First-principles data

AlAs2Ga2Sb (space group I-4m2, no. 119) was studied in HSE06@PBE, where its computed smallest direct gap equals 1.026 eV.
Within PET-OMAD-S (machine-learned potential), spinel silicon nitride ((110) plane strained biaxially by +0.8%) is found to have a volume of 8 Å³/atom. Measurements on unstrained Si3N4 (P63/m) find a volume of 10.40 Å³/atom (295 K, diffraction).
the magnesium zinc oxide MgZn5O6 (space group R3, no. 146) ((0001) plane strained biaxially by -2%) was studied in DFT (PBE), where its strain normal to the (0001) plane equals 1.836 %.
wurtzite SiGe (space group P63mc) was studied in DFT (PBE) (remark: without LO-TO splitting), where its highest zone-center phonon equals 397 cm-1. As measured, Si0.5Ge0.5 (diamond-type random alloy, Fd-3m) has a highest zone-centre phonon of 490 cm⁻¹ (film, 300 K, Raman scattering).
Within PET-OMat-S (machine-learned potential), the hafnium vanadium nitride HfV4N5 (space group I4/mmm, no. 139) (3 GPa) is found to have a volume of 9 Å³/atom.
Within MACE-MPA-0 (machine-learned potential), Ga3PSb2 (space group Imm2) (-1.2% biaxial strain in the (010) plane) is found to have a volume of 26 Å³/atom.
Pb6SSe2Te3 (space group C2) (+2.4% biaxial strain in the (100) plane) was studied in SevenNet-l3i5 (machine-learned potential), where its volume equals 33 Å³/atom.
the cadmium zinc sulfide CdZnS2 (space group P3m1, no. 156) ((0001) plane strained biaxially by +0.5%) was studied in mBJ, where its electron effective mass equals 0.27 m_e.
rock-salt silver(I) chloride (space group Fm-3m, no. 225) was studied in DFT (PBE), where its mean electronic relative permittivity equals 4.947, its long-wavelength refractive index (mean over directions) equals 2.224 and its birefringence (extraordinary less ordinary index) equals 0.000. Experimentally, it has an electronic permittivity of 4 (square of refractive index) and a refractive index of 2.0105 (at 1500 nm, 297.05 K).
AgBiPI (space group R3m) was studied in DFT-LDA (remark: without LO-TO splitting), where its highest zone-center phonon equals 257 cm-1.
the barium zirconium titanium oxide Ba3ZrTi2O9 (space group Amm2, no. 38) ((100) plane strained biaxially by +3%) was studied in DFT (PBE), where its volume equals 15 Å³/atom.
Within DFT (PBE), CdSSe4 (space group Pmn21, no. 31) is found to have an electron effective mass of 0.49 m_e.
the scandium lead tantalum oxide ScPb2TaO6 (space group Amm2, no. 38) ((100) plane strained biaxially by +1.5%) was studied in DFT (PBE) (remark: doubtful), where its electron effective mass equals 0.38 m_e.
Within DFT (PBE), a two-dimensional crystal of molybdenum ditelluride (uniaxially strained by +4.8% along a shortest lattice vector) is found to have an electron affinity of 4.0 eV.
Pb2Se2SnTe (space group P-3m1, no. 164) was studied in DFT (PBEsol), where its volume equals 29 Å³/atom.
the lanthanum gallium scandium oxide La2GaScO6 (space group P4/mmm, no. 123) (5 GPa) was studied in MACE-MPA-0 (machine-learned potential), where its volume equals 12 Å³/atom.